When Cr2NF2Cl (space group Pmmm) is calculated with SevenNet-0 (machine-learned potential) (remark: without LO-TO splitting), the ω_max(Γ) is 346 cm⁻¹.

When InGaBSb3 (space group P3m1) is calculated with PET-OMAD-S (machine-learned potential) (remark: without LO-TO splitting), the ω_max(Γ) is 530 cm⁻¹.

When YGaN2 (space group R-3m) is calculated with PET-MAD-S 1.6 (machine-learned potential) (remark: without LO-TO splitting), the ω_max(Γ) is 626 cm⁻¹.

We ran GGA-PBE on In2AsSb (space group P-4m2) (remark: without LO-TO splitting) and found that its ω_max(Γ) is 185 cm⁻¹.

We ran GGA-PBEsol on GaAlN2 (space group R-3m) (remark: without LO-TO splitting) and found that its ω_max(Γ) is 755 cm⁻¹.

We ran GGA-PBEsol on LiScO2 (space group Pnma) (remark: without LO-TO splitting) and found that its ω_max(Γ) is 683 cm⁻¹.

We ran GGA-PBE on Ga2SeS (space group Pmn21) (remark: without LO-TO splitting) and found that its ω_max(Γ) is 349 cm⁻¹. As measured, GaSe0.5S0.5 (alloy, layered hexagonal, P63/mmc) has a highest zone-centre phonon of 340 cm⁻¹ (Raman spectroscopy).

We ran PET-OMat-S (machine-learned potential) on TiSiO4 (space group Cmmm) (-1.5% biaxial strain in the (010) plane) (remark: without LO-TO splitting) and found that its ω_max(Γ) is 857 cm⁻¹.

We ran r²SCAN on SnSi7 (space group P-43m) (+1.5% uniaxial strain along [110], other dimensions held) (remark: without LO-TO splitting) and found that its ω_max(Γ) is 483 cm⁻¹.

We ran MACE-MPA-0 (machine-learned potential) on InAlO3 (space group R3m) (remark: without LO-TO splitting) and found that its ω_max(Γ) is 620 cm⁻¹.

When AlVS4 (space group I-4) is calculated with PET-OMat-S (machine-learned potential) (remark: without LO-TO splitting), the ω_max(Γ) is 460 cm⁻¹.

We ran SevenNet-l3i5 (machine-learned potential) on SnSi4C5 (space group P3m1) (remark: without LO-TO splitting) and found that its ω_max(Γ) is 888 cm⁻¹.

When BN (space group P-6m2) (+0.75% shear strain between [1-100] and [0001]) is calculated with GFN1-xTB (tight binding) (remark: doubtful: differences from other cells or methods may come from unequal k-meshes, smearings or other settings; without LO-TO splitting), the ω_max(Γ) is 1255 cm⁻¹. Measurements on unstrained BN (hexagonal, AA' stacking, P63/mmc) find a highest zone-centre phonon of 1366 cm⁻¹ (Raman spectroscopy).

We ran PET-OMat-S (machine-learned potential) on SrFeO2 (space group P4/mmm) (remark: without LO-TO splitting) and found that its ω_max(Γ) is 449 cm⁻¹.

We ran r²SCAN on ZrN (space group P63/mmc) (-1.6% biaxial strain in the (0001) plane) (remark: without LO-TO splitting) and found that its ω_max(Γ) is 624 cm⁻¹.

We ran GGA-PBE on a free-standing 2D crystal of CoC2N2S2 (remark: without LO-TO splitting) and found that its ω_max(Γ) is 2128 cm⁻¹.

When ω-Zr is calculated with PET-OMat-S (machine-learned potential) (remark: without LO-TO splitting), the ω_max(Γ) is 141 cm⁻¹.

We ran LDA on MnS (space group Fm-3m) (remark: without LO-TO splitting) and found that its ω_max(Γ) is 277 cm⁻¹. Experimentally, MnS (rock salt, Fm-3m) has a highest zone-centre phonon of 185 cm⁻¹ (infrared reflectance).

When MgPbSSe (space group R3m) (-0.8% biaxial strain in the (11-20) plane) is calculated with GGA-PBE (remark: without LO-TO splitting), the ω_max(Γ) is 226 cm⁻¹.

When MgAg2 (space group Cmcm) (at 8 GPa) is calculated with WC (remark: doubtful: this method may have relaxed the cell to another structure than the given one; without LO-TO splitting), the ω_max(Γ) is 313 cm⁻¹.

When InN is calculated with PET-MAD-S 1.6 (machine-learned potential) (remark: without LO-TO splitting), the ω_max(Γ) is 571 cm⁻¹. Experiment gives InN (F-43m) a highest zone-centre phonon of 457 cm⁻¹ (film, Raman scattering).

When Ga2AlPAs2 (space group I-4m2) is calculated with PET-MAD-S 1.6 (machine-learned potential) (remark: without LO-TO splitting), the ω_max(Γ) is 387 cm⁻¹.

When MoSnSi (space group P3212) (-2% biaxial strain in the (0001) plane) is calculated with GGA-PBEsol (remark: without LO-TO splitting), the ω_max(Γ) is 341 cm⁻¹.

When cubic BaF2 (space group Fm-3m) is calculated with GGA-PBE (remark: doubtful; without LO-TO splitting), the ω_max(Γ) is 211 cm⁻¹. Experimentally, it has a highest zone-centre phonon of 240.9 cm⁻¹ (fluorite, single crystal, 300 K, Raman spectroscopy).